Simulation summary

1. AlN (aluminum nitride) (P63mc), cleavage along a (10-10) plane decorated with H interstitials, wurtzite structure, 12.95 H per nm² or 2 per primitive cell of the plane, neutral cell, cut between atomic planes 1.79 Å apart, with Al and N outermost on both sides: r2SCAN (remark: the guests' form in the crystal is probably only metastable; on a k-mesh that may miss the band edges) computed band gap (at a rigid opening of 0.25 Å) 4.79 eV, computed band gap (at a rigid opening of 0.45 Å) 4.43 eV, computed band gap (at a rigid opening of 0.65 Å) 4.02 eV, computed band gap (at a rigid opening of 0.9 Å) 3.47 eV, computed band gap (at a rigid opening of 1.4 Å) 2.58 eV, computed band gap (at a rigid opening of 2.2 Å) 1.97 eV
2. Si (silicon) (Fd-3m), periodically ordered alloy containing 1 Zn_Si per 16 Si lattice sites, neutral Si15Zn cell of symmetry F-43m, in shear on (111) along [11-2], other stresses relaxed: HSE06 on r²SCAN geometries (remark: on a coarse k-mesh that may miss the band edges) band gap (from the highest filled to the lowest empty level, so zero if the guest adds carriers, at r2SCAN's highest stress) 0.00 eV
3. InP (F-43m), in hydrostatic tension: HSE06 on r²SCAN geometries (remark: on a coarse k-mesh that may miss the band edges) band gap (at r2SCAN's highest stress) 0.00 eV
4. m-ZrO2 (110) twin boundary: HSE06 (remark: from thin grains and few k-points, so it can be tenths of an eV off; the two grains' band edges are offset, which narrows the gap; a lower structure may exist) computed band gap 5.36 eV, highest occupied level relative to the bulk valence band maximum 0.02 eV, lowest empty level relative to the bulk conduction band minimum 0.19 eV
5. free-standing monolayer PdSe2 (pentagonal): dielectric-dependent range-separated hybrid r²SCAN computed band gap 2.80 eV
6. SiC (silicon carbide) (P63mc), 4H polytype, in shear on (10-10) along [0001], other stresses relaxed: r2SCAN (remark: on a k-mesh that may miss the band edges) computed band gap (at 0% shear strain) 2.61 eV, computed band gap (at 1.4% shear strain) 2.56 eV, computed band gap (at 3.5% shear strain) 2.42 eV, computed band gap (at 7% shear strain) 2.13 eV, computed band gap (at 10.5% shear strain) 1.79 eV, computed band gap (at 14% shear strain) 1.42 eV
7. C (Fd-3m), in tension along [210], other stresses relaxed: HSE06 on r²SCAN geometries (remark: past the first instability in r2SCAN; on a coarse k-mesh that may miss the band edges) band gap (at r2SCAN's highest stress) 0.32 eV
8. GaAs (gallium arsenide) (F-43m), under a constant hydrostatic tension of 2 GPa, in tension along [111], other stresses relaxed, stress and strain counted from the hydrostatic state: HSE06 on r²SCAN geometries (remark: on a coarse k-mesh that may miss the band edges) band gap (at r2SCAN's highest stress) 0.22 eV
9. free-standing monolayer WSe2 (2H) under 2% biaxial tension: dielectric-dependent range-separated hybrid r²SCAN computed band gap 2.29 eV
10. Ge (germanium) (Fd-3m), under a constant hydrostatic pressure of 8 GPa, in tension along [111], other stresses relaxed, stress and strain counted from the hydrostatic state: r2SCAN (remark: on a k-mesh that may miss the band edges) computed band gap (at 0% tensile strain) 0.67 eV, computed band gap (at 1% tensile strain) 0.62 eV, computed band gap (at 2.5% tensile strain) 0.44 eV, computed band gap (at 5% tensile strain) 0.16 eV, computed band gap (at 7.5% tensile strain) 0.00 eV, computed band gap (at 10% tensile strain) 0.00 eV
11. Σ51 (551)[1-10] symmetric tilt grain boundary in rock-salt MgO: r2SCAN (remark: from thin grains and few k-points, so it can be tenths of an eV off; a lower structure may exist) computed band gap 4.03 eV
12. GaN (gallium nitride) (P63mc), wurtzite structure, in hydrostatic tension: r2SCAN (remark: on a k-mesh that may miss the band edges) computed band gap (at 10% mean linear strain) 0.38 eV, computed band gap (at 12% mean linear strain) 0.00 eV, computed band gap (at 12.5% mean linear strain) 0.00 eV
13. InAs (F-43m), in tension along [111], other stresses relaxed: r2SCAN (remark: on a k-mesh that may miss the band edges) computed band gap (at 0% tensile strain) 0.00 eV, computed band gap (at 1% tensile strain) 0.00 eV, computed band gap (at 2.5% tensile strain) 0.00 eV, computed band gap (at 5% tensile strain) 0.00 eV, computed band gap (at 7.5% tensile strain) 0.00 eV, computed band gap (at 10% tensile strain) 0.00 eV
14. SrTiO3 (strontium titanate) (Pm-3m), cubic perovskite structure, in tension along [100], other stresses relaxed: r2SCAN (remark: in r2SCAN the structure is unstable, or nearly so, even before it's strained; on a coarse k-mesh that may miss the band edges) band gap (at r2SCAN's highest stress) 1.66 eV
15. Si3N4 (P63/m), β-Si3N4-type structure, in tension along [2-1-10], other stresses relaxed: r2SCAN (remark: on a k-mesh that may miss the band edges) computed band gap (at 23.1% tensile strain) 1.63 eV, computed band gap (at 23.8% tensile strain) 1.58 eV, computed band gap (at 25% tensile strain) 1.44 eV
16. Ga2O3 (C2/m), β-gallia-type structure, axes b < c < a, β = 104°, in hydrostatic tension: r2SCAN (remark: on a k-mesh that may miss the band edges) computed band gap (at 0% mean linear strain) 2.96 eV, computed band gap (at 0.8% mean linear strain) 2.76 eV, computed band gap (at 2% mean linear strain) 2.48 eV, computed band gap (at 3% mean linear strain) 2.25 eV
17. IrAl (Pm-3m), free-standing 0.49 nm diameter [110] nanowire, 6 atoms per repeat, as Al3Ir3: PBEsol on rescaled r²SCAN geometries (remark: functionals differ widely on its moments; its moments gain little, and may vanish with more k-points) computed band gap 0.03 eV
18. BaTiO3 (barium titanate) (P4mm), tetragonal perovskite structure, in tension along [001], other stresses relaxed: HSE06 on r²SCAN geometries (remark: in r2SCAN the structure is unstable, or nearly so, even before it's strained; the structure may change to another form before the highest stress; on a coarse k-mesh that may miss the band edges) band gap (at r2SCAN's highest stress) 2.62 eV
19. free-standing monolayer MoSi2N4: HSE06 computed band gap 2.28 eV
20. LiTaO3 (R3c), LiNbO3-type structure, in shear on (0001) along [1-100], other stresses relaxed: r2SCAN (remark: on a k-mesh that may miss the band edges) computed band gap (at 0% shear strain) 4.34 eV, computed band gap (at 1.4% shear strain) 4.31 eV, computed band gap (at 3.5% shear strain) 4.30 eV, computed band gap (at 7% shear strain) 4.30 eV, computed band gap (at 10.5% shear strain) 4.32 eV, computed band gap (at 12.2% shear strain) 4.33 eV
21. the (311) twin boundary in rutile SnO2: HSE06 (remark: from thin grains and few k-points, so it can be tenths of an eV off) computed band gap 2.58 eV, highest occupied level relative to the bulk valence band maximum 0.28 eV, lowest empty level relative to the bulk conduction band minimum -0.04 eV
22. HfO2 (P21/c), baddeleyite structure, axes a < b < c, β = 100°, in tension along [010], other stresses relaxed: r2SCAN (remark: on a k-mesh that may miss the band edges) computed band gap (at 10% tensile strain) 4.19 eV, computed band gap (at 10.9% tensile strain) 4.13 eV, computed band gap (at 11.2% tensile strain) 4.12 eV, computed band gap (at 11.6% tensile strain) 4.11 eV
23. TiSi2 (titanium disilicide) (Fddd), unsupported Ø 0.58 nm nanowire with [100] axial orientation, made, with a the shortest axis and c the longest, 9 atoms per repeat, as Ti3Si6: RPBE on rescaled r²SCAN geometries (remark: partly reconstructed from the ideal cut) computed band gap 0.19 eV [lab value: undoped TiSi2 (Fddd): band gap 0 eV (a metal, no gap)]
24. LiNbO3 (lithium niobate) (R3c), LiNbO3-type structure, in compression along [2-1-10], other stresses relaxed: HSE06 on r²SCAN geometries (remark: on a coarse k-mesh that may miss the band edges) band gap (at r2SCAN's highest stress) 4.46 eV